Simulation summary

Formula	Space group	Case	expt.	Functional	Volume per atom [Å³ per atom]
trigonal VCr2Rh9	No. 164	-	-	GGA-PBEsol	13.1
tetragonal SrIrCoB2	No. 119	-	-	r²SCAN	15.1
tetragonal InGaN2	No. 122	-	-	revTPSS	13.5
rhombohedral VWCN	No. 166	-	-	SevenNet-l3i5 (machine-learned potential)	9.7
monoclinic CsGaSe2	No. 15	at 1.5 GPa	-	MACE-MPA-0 (machine-learned potential)	33.2
K2CaCdBi2	P-4m2	-	-	DFT-LDA	33.5
Ag2Al5	C2/m	-	-	rVV10	17.1
monoclinic Ca4Au2SbP	No. 10	-	-	HISS	24.7
Ta3Ni	Pm-3n	-	-	GGA-PBEsol	16.0
cubic MgRh2In	No. 225	-	-	r2SCAN+rVV10	15.4
ThCr2Si2-type SrCo2Si2	-	-	-	r2SCAN+rVV10	16.3
triclinic AgBi3S6	No. 2	-	-	HISS	24.5
tetragonal ScSnTe	No. 129	at 1 GPa	-	PET-OMat-S (machine-learned potential)	24.9
La2O2Se	I4/mmm	-1% biaxial strain in the (001) plane	unstrained La2O2Se (P-3m1): volume = 20.44 Å³/atom (diffraction)	GGA-PBEsol	19.7
tetragonal CdY2Ag	No. 123	+2.4% biaxial strain in the (001) plane	-	MACE-MPA-0 (machine-learned potential)	25.9
orthorhombic TiAgInSn	No. 47	-	-	GGA-PBEsol	19.1
tetragonal Li2CaTiO4	No. 121	-	-	LDA+U	10.6
Na3As-type Na3P	-	-	volume = 23.32 Å³/atom (165 K, diffraction)	vdW-DF-cx	23.9
orthorhombic Y2AlN3	No. 71	+2.4% biaxial strain in the (010) plane	-	r2SCAN+D3(BJ)-ATM	13.0
orthorhombic Li3Nb3Fe2OsSn3	No. 44	-	-	GGA-PBEsol	14.6
rhombohedral InGaZnO4	No. 160	+1.5% uniaxial strain along [1-100]	-	DFT-LDA	11.5
chalcopyrite ZnSnP2	-	at 2 GPa	-	PET-OMat-S (machine-learned potential)	22.5
orthorhombic Nb2WMo	No. 35	-	-	optB88-vdW	16.9
monoclinic CsInS2	No. 15	-	-	GGA-PBEsol	34.3